BrFr6IO2 (P-6m2) | DFT-PBEsol | hole conductivity effective mass (directional harmonic mean) 1.620 m0 | G_VRH 4.56 GPa | Young's modulus E in the Hill approximation 12.12 GPa | largest normal-mode wavenumber at the simulation cell's Brillouin-zone center 301.9 cm-1 | E_mix (ref. Fr3OI and Fr3OBr, both P63/mmc) 1.703 meV atom⁻¹ | ν (Hill average) 0.329
AgK5O2Te (P4/mmm) | AK13 (remark: doubtful) | hole conductivity effective mass (directional harmonic mean) 3.372 m0
MgIn2Se4 (I-42m), -0.8% biaxial strain in the (110) plane | DFT-HSE06 | calculated bandgap energy 1.96 eV
AuBi2Ga (R3m), at 6 GPa | PET-MAD-S 1.6 (machine-learned potential) (remark: without LO-TO splitting) | top zone-centre optical mode 207 cm-1
Br4ClITi2 (Pm) | r2SCAN+D3(BJ) | mean atomic volume 29.2 Å^3/atom
As2Y3 (R-3m) | DFT-r2SCAN | mean atomic volume 28.0 Å^3/atom
Ti3SnN2 (P63/mmc) | DFT-PBEsol | lowest q = 0 optical phonon frequency ν_opt (minus sign if imaginary) 62.93 cm-1 | ρph(300 K) in the ab plane 48.98 μΩ cm | phonon resistivity ρph parallel to c at T = 300 K 58.40 μΩ cm | electron-phonon coupling strength λ 0.881 | average distance an electron travels between collisions at 300 K 2.729 nm
Cu3Nb (Pm-3m) | DFT-HSE06 | density of states N(E) averaged over approximately EF ± 0.2 eV 0.906 states/eV per atom | mean Fermi speed 2.743 10⁵ m/s | elastic stiffness constant C11 121.7 GPa | elastic stiffness constant C12 152.8 GPa | elastic stiffness constant C44 48.54 GPa
AlB2N3 (Cmc2_1), +2% biaxial strain in the (001) plane | DFT-PBEsol | mean atomic volume 7.4 Å^3/atom
coloradoite (HgTe), -2.4% biaxial strain in the (001) plane | DFT-r2SCAN | lowest q = 0 optical phonon frequency ν_opt (minus sign if imaginary) 102.7 cm-1 | lattice thermal conductivity (κxx + κyy + κzz)/3 at 300 K 0.996 W/(m·K) | in-plane (⊥ c) lattice thermal conductivity at 300 K 0.968 W/(m·K) | phonon thermal conductivity along the c-axis at 300 K 1.052 W/(m·K) | isotopically pure lattice thermal conductivity κ_pure at 300 K, averaged over x, y and z 0.998 W/(m·K) [measured: HgTe (F-43m): thermal conductivity = 2 W/(m K) (298 K, undoped); unstrained HgTe (F-43m): thermal conductivity = 0.02 W/(cm K), thermal conductivity = 2.5 W/(m K) (300 K)]
S (P3221), +2.4% shear strain between [1-100] and [11-20] | DFT (LDA) | calculated minimum direct band gap 2.300 eV
CoNi3PdPt (R3m) | DFT-PBEsol | density of states N(E) averaged over approximately EF ± 0.4 eV 1.499 states/eV per atom | spin polarisation near the Fermi level -64.64 % | G_VRH 87.28 GPa | Young's modulus E in the Hill approximation 232.3 GPa | largest normal-mode wavenumber at the simulation cell's Brillouin-zone center 408.5 cm-1 | maximum local spin moment 1.916 μB
Cd2In3O8Sc (R-3m) | MACE-MPA-0+D3(BJ) (machine-learned potential) | shear sound speed (polycrystalline) 2.654 km s⁻¹ | Debye temperature derived from elastic moduli 369.3 K
F (C2/m), at 3 GPa | r2SCAN+D3(BJ) | lowest q = 0 optical phonon frequency ν_opt (minus sign if imaginary) 121.6 cm-1
Br3Fr2I2Li3 (C2/m) | DFT-PBEsol | largest normal-mode wavenumber at the simulation cell's Brillouin-zone center 339.3 cm-1 | hole conductivity effective mass (directional harmonic mean) 1.001 m0
B2CS (I-42d) | PET-OMAD-S (machine-learned potential) (remark: without LO-TO splitting) | top zone-centre optical mode 1006 cm-1
Hf2NPd (R-3m) | r2SCAN+rVV10 | calculated bandgap energy 0.00 eV
Sr2MgZn (P4/mmm), +1.12% shear strain between [100] and [001] | HISS | calculated bandgap energy 0.00 eV
L12 Pd3Pt, -1% biaxial strain in the (001) plane | MS-B86bl | mean atomic volume 14.6 Å^3/atom
ORb (Cmce) | DFT-PBEsol | ΔEf -1.06 eV per atom [measured: Rb2O2 (Immm): formation enthalpy = -472 kJ/mol (298 K)]
O3PdTe (P2_1/m) | rVV10 (remark: without LO-TO splitting) | top zone-centre optical mode 618 cm-1
Sc2Se (I4/mmm), on the lattice of Sc2Te | DFT-HSE06 | density of states N(E) averaged over approximately EF ± 0.2 eV 0.716 states/eV per atom
CGe5Si2 (P3m1), +0.75% uniaxial strain along [11-20] | HISS | density of states N(E) averaged over approximately EF ± 0.2 eV 0.028 states/eV per atom | total energy per atom referenced to zero strain 0.537 meV atom⁻¹ | σ (uniaxial, tension positive) 1.227 GPa
AsBi4Ga2In3 (R3m), on the lattice of In3Ga2AsSb4 | DFT-r2SCAN | average nearest-neighbor distance ⟨dNN⟩ 2.669 Å | mean bond length between the Bi site and its 4 nearest neighbours 2.764 Å